Calculated properties

1. orthorhombic PtSnSe (space group Pca21, #29): HSE calculated bandgap energy 0.69 eV
2. triclinic Fe4SnSe9 (space group P-1, #2): HSE calculated bandgap energy 1.25 eV
3. rhombohedral Ca2PbZrO6 (space group R-3, #148): HSE calculated bandgap energy 3.53 eV
4. orthorhombic Mg3Mo2O9 (space group Pnma, #62): HSE calculated bandgap energy 5.02 eV
5. tetragonal BaSrCu2TeSeF2 (space group P4/nmm, #129): HSE calculated bandgap energy 2.16 eV
6. trigonal CsCdGa3Sn4Te4 (space group P-3m1, #164): r2SCAN+rVV10 (remark: without spin-orbit coupling) calculated bandgap energy 0.00 eV
7. half-Heusler NbCoSb (space group F-43m, #216): r²SCAN calculated bandgap energy 0.00 eV
8. delafossite CuGaO2 (space group R-3m, #166): HSEsol calculated bandgap energy 2.55 eV; vs measured: band gap = 2.55 eV (powder, optical absorption)
9. trigonal PbSn2I6 (space group P-31m, #162): HSE calculated bandgap energy 2.61 eV
10. rhombohedral Na2Mg5Al18O32F2 (space group R-3m, #166): HSE calculated bandgap energy 5.59 eV
11. hexagonal MgO (space group P63/mmc, #194): HSE calculated bandgap energy 5.62 eV; vs measured: MgO (Fm-3m): band gap = 7.6 eV
12. orthorhombic Ta2WMo2O14 (space group Pmn21, #31): HSE calculated bandgap energy 2.84 eV
13. triclinic NaSb4I12Br7Cl24 (space group P1, #1): DD-r2SCANH with spin-orbit coupling calculated bandgap energy 1.70 eV
14. trigonal Ti3Ge2N4 (space group P-3m1, #164): r²SCAN calculated bandgap energy 0.00 eV
15. monoclinic RbNaAl2Se4 (space group C2, #5): HSE calculated bandgap energy 3.46 eV
16. trigonal Ag14In7Ga6SbO28 (space group P-3, #147): r2SCANh calculated bandgap energy 0.99 eV
17. cubic Co4Ge (space group P213, #198): r²SCAN calculated bandgap energy 0.00 eV
18. trigonal Rb2K4SeS2 (space group P-3m1, #164): HSE calculated bandgap energy 3.00 eV
19. AgCuBeSiTe4 (space group Pc): HSE06+D3 calculated bandgap energy 1.70 eV
20. tetragonal CsAg2Se2 (space group I4/mmm, #139): r²SCAN calculated bandgap energy 0.00 eV
21. orthorhombic BeGa2SnAs4 (space group Pmn21, #31): HSE calculated bandgap energy 1.27 eV
22. tetragonal ZnAl2GeAs4 (space group I-42m, #121): HSE calculated bandgap energy 1.61 eV
23. rhombohedral Ba7V4O17 (space group R-3m, #166): HSE calculated bandgap energy 4.62 eV
24. orthorhombic ZnVO3F (space group Pca21, #29): HSE calculated bandgap energy 3.61 eV
25. rhombohedral TlGaF6 (space group R-3, #148): an optimally tuned hybrid with spin-orbit coupling calculated bandgap energy 7.29 eV
26. LuAu7Sc6O14 (space group P63/m): HSE calculated bandgap energy 3.08 eV
27. orthorhombic Mg3Ti2H (space group Cmcm, #63): r²SCAN calculated bandgap energy 0.00 eV
28. triclinic Sr2Ca2Be3(SO4)F12 (space group P1, #1): HSE calculated bandgap energy 8.50 eV
29. RbBe2I5 (space group P31m): HSE calculated bandgap energy 4.56 eV
30. vaterite LuBO3 (space group C2/c, #15): r²SCAN calculated bandgap energy 6.09 eV
31. rhombohedral ScInSi2Se6 (space group R3, #146): HSE calculated bandgap energy 2.18 eV
32. cubic LiMnIrSb (space group F-43m, #216): r²SCAN calculated bandgap energy 0.00 eV